Calculated properties

1. Bi1 S2 (space group C2/m, monoclinic), +0.8% axial strain in the [100] direction: GGA-PBE calculated smallest direct gap 1.194 eV
2. In1 O5 Sc1 Zn2 (space group P6_3/mmc, hexagonal): GGA-PBEsol calculated smallest direct gap 1.594 eV
3. P2 Pb1 Si1 (space group R3m, rhombohedral), P = 3 GPa: HSE06 hybrid DFT calculated smallest direct gap 1.653 eV
4. ordered AlP0.25As0.75 (space group P-43m, cubic), under uniaxial strain of +2% in the [001] direction, other dimensions fixed: r2SCAN meta-GGA calculated smallest direct gap 1.676 eV
5. ordered Na0.5Li0.5Ta0.5Nb0.5O3 (space group R3, rhombohedral), -0.5% axial strain in the [1-100] direction: RPBE calculated smallest direct gap 3.163 eV
6. Te2V2O9 (space group Fdd2): r2SCAN meta-GGA calculated smallest direct gap 2.322 eV [lab value: optical gap = 2.0 eV (roughly, from the cutoff near 620 nm, at an unstated temperature, by optical transmission, on a single crystal)]
7. B1 Be2 Cs1 F2 O3 (space group R32, rhombohedral): HSE06@PBE calculated smallest direct gap 7.934 eV [lab value: optical gap = 8.23 eV (UV absorption edge)]
8. Cs2AgYCl6 (space group P4/mmm): HSE06 hybrid DFT calculated smallest direct gap 3.807 eV
9. Sb1 Sc1 Te3, isolated sheet: HSE06 hybrid DFT calculated smallest direct gap 1.584 eV
10. Ge2SSe (space group Amm2), at 1 GPa: PBE0@PBE calculated smallest direct gap 1.810 eV [lab value: Ge2SSe (alloy, Pnma) at ambient pressure: smallest direct gap = 1.38 eV (polarised absorption and photoreflectance)]
11. La1 Mg1 O4 Sc1 (space group I4mm, tetragonal), P = 2 GPa: LAK calculated smallest direct gap 3.507 eV
12. Cl1 Ga2 P1 (space group P-6m2, hexagonal): HSE06@PBE calculated smallest direct gap 1.487 eV